Simulation summary

Compound & Symmetry & Method & Remark & Result & experiment \\
\hline
cubic CsPt$_{2}$ & Fd-3m & GGA-PBE & - & density 12.91 g/cm^3; decomposition energy (negative if stable) 141 meV/atom; E$_{coh}$ 3.81 eV atom⁻¹; total density of states (TDOS) at E$_{F}$ 0.46 per eV per atom & - \\
CaMnS2 & P4/nmm & r²SCAN & - & net magnetization 0.00 μB/atom & - \\
monoclinic CuCr$_{3}$V$_{2}$S$_{8}$ & Cm & r²SCAN & - & formation energy per atom -1.01 eV atom⁻¹ & - \\
rhombohedral Ce$_{2}$FeRu$_{3}$ & R-3m & r²SCAN & - & formation energy per atom -0.28 eV atom⁻¹ & - \\
CaGdCu2Ge2 & P-3m1 & r²SCAN & - & formation energy per atom -0.62 eV atom⁻¹ & - \\
monoclinic NiMn(AsO$_{4}$)F & C2/c & r2SCAN+U & - & calculated direct band gap 2.37 eV & - \\
Na2CO3 & P-62m & HSE & - & calculated direct band gap 6.83 eV; density 2.64 g/cm^3; decomposition energy (negative if stable) 34 meV/atom & Na2CO3 (C2/m): density 2532 kg/m³ (293 K) \\
AuIn2 & P-3m1 & GGA-PBE & - & average volume per atom 27.6 Å3/atom & AuIn2 (Fm-3m): volume 22.91 Å³/atom (diffraction) \\
γ-manganese dioxide & C2/m & GGA-PBE & - & formation energy per atom -1.68 eV atom⁻¹ & MnO2 (phase not stated): formation enthalpy -520.1 kJ/mol, or -1.797 eV/atom (298 K) \\
AlV(BO3)2 & R-3 & r2SCAN+U & the magnetic order is undecided & highest magnetic moment on any atom 1.60 μ_B; net magnetization 0.28 T; energy of the lowest non-ferromagnetic order relative to the ferromagnetic state 0.0 meV per magnetic atom & - \\
monoclinic Rb$_{2}$CuBeCl$_{6}$ & Pc & r2SCAN+rVV10 & - & highest magnetic moment on any atom 0.58 μ_B; net magnetization 0.00 T; energy of the lowest non-ferromagnetic order relative to the ferromagnetic state -2 meV per magnetic atom & - \\
trigonal BaMg$_{5}$Sb$_{4}$ & P-3m1 & HSE & - & calculated band gap 0.82 eV & - \\